crystal & space group & experimental value & functional & remark & highest phonon wavenumber at q = 0 (without LO–TO splitting) [cm-1] \\
\hline
BaCu2Se2 & Pnma & - & r²SCAN & without LO-TO splitting & 196 \\
NaSr2IO6 & R-3 & NaSr2IO6 (P21/c): highest zone-centre phonon = 722 cm⁻¹ (powder, Raman) & r²SCAN+rVV10 & without LO-TO splitting & 742 \\
tantalum oxyphosphate & P4/n & - & r²SCAN & without LO-TO splitting & 1181 \\
germanium dichloride & Pnma & - & r²SCAN & without LO-TO splitting & 326 \\
Rb2BiSbTe4 & P2/m & - & r²SCAN+rVV10 & without LO-TO splitting & 145 \\
sodium trifluoroberyllate & Cc & - & r²SCAN+rVV10 & without LO-TO splitting & 985 \\
hexagonal SrNiO3 & P63/mmc & - & r²SCAN & without LO-TO splitting & 680 \\
BiSbSe2S & R3m & - & r²SCAN+rVV10 & without LO-TO splitting & 225 \\
ScAl3O6 & Cm & - & r²SCAN & without LO-TO splitting & 813 \\
K2SeBr2Cl4 & I4/m & - & r²SCAN+rVV10 & without LO-TO splitting & 274 \\
K4HgP2 & R-3m & highest zone-centre phonon = 341 cm⁻¹ (powder, far-infrared absorption) & r²SCAN+rVV10 & without LO-TO splitting & 335 \\
tin disulfide & I4_1/amd & SnS2 (P-3m1): highest zone-centre phonon = 339 cm⁻¹ (single crystal, room-temperature far-infrared reflectivity) & r²SCAN+rVV10 & without LO-TO splitting & 379 \\
rutile-type ZrO2 & P42/mnm & ZrO2 (monoclinic, P21/c): highest zone-centre phonon = 757 cm⁻¹ (highest Raman-active mode, Raman spectroscopy) & r²SCAN & without LO-TO splitting & 779 \\
ZnSnS2 & Pnma & - & r²SCAN & without LO-TO splitting & 343 \\
LiNbO3-type magnesium titanate & R3c & MgTiO3 (R-3): highest zone-centre phonon = 714 cm⁻¹ (powder, 293 K, Raman spectroscopy) & HSE06 & without LO-TO splitting & 816 \\
KTlTe3 & Imm2 & - & r²SCAN+rVV10 & without LO-TO splitting & 144 \\
Na2SrSnS4 & I-42m & - & r²SCAN & without LO-TO splitting & 348 \\
Li4SrGe2O7 & Cc & - & r²SCAN & without LO-TO splitting & 803 \\
half-Heusler ZrPtSn & - & - & r²SCAN+rVV10 & without LO-TO splitting & 195 \\
RbCl5 & Cm & - & r²SCAN+rVV10 & without LO-TO splitting & 457 \\
NdTiNbO6 & P2_1/c & - & r²SCAN & without LO-TO splitting & 862 \\
AgPbMgF7 & Pnma & - & r²SCAN & without LO-TO splitting & 555 \\
Zr3GeO8 & P-43m & - & r²SCAN & without LO-TO splitting & 755 \\
LiIn(CO3)2 & C2/c & - & HSE06 & without LO-TO splitting & 1577 \\